{"compound": "Na2TaNbO6", "space_group": "P4/mmm", "method": "PBE", "V/N [Å^3/atom]": 12.6}
{"compound": "Al2Se3", "space_group": "Cc", "experiment": "volume 24.63 Å³/atom (diffraction)", "method": "PBEsol", "V/N [Å^3/atom]": 24.5}